Calculated properties

Co4 Fe1 Si1 [#12] by PBEsol+DMFT -> largest lasting moment of a d shell in the paramagnet 2.280 μB, largest instantaneous moment of a d shell 2.588 μB
Ga2AlN3 [P3m1], +1% biaxial strain in the (0001) plane by HSE06 -> theoretical band gap 3.7 eV [measured: Ga2AlN3 (alloy, P63mc): band gap = 4.09 eV (film, photoluminescence peak)]
Co5 Cr2 Ni1 [#139] by HSE06 -> theoretical band gap 0.0 eV
Ag1 Ni1 Ru6 [#10] by r²SCAN -> elastic Debye temperature 476.1 K
Al4 Ba1 Pb1 S8 [#89] by MS1 -> theoretical band gap 3.5 eV
Cd4 La3 Pd4 [#71] by HSE06 -> formation energy -0.8 eV per atom
Ca1 O5 Pb2 [#15] by DD-PBE0 -> theoretical band gap 1.7 eV
Bi2 S7 Sr2 [#74] by MS0 (remark: doubtful: it includes the strain energy of another functional's geometry) -> formation energy -0.8 eV per atom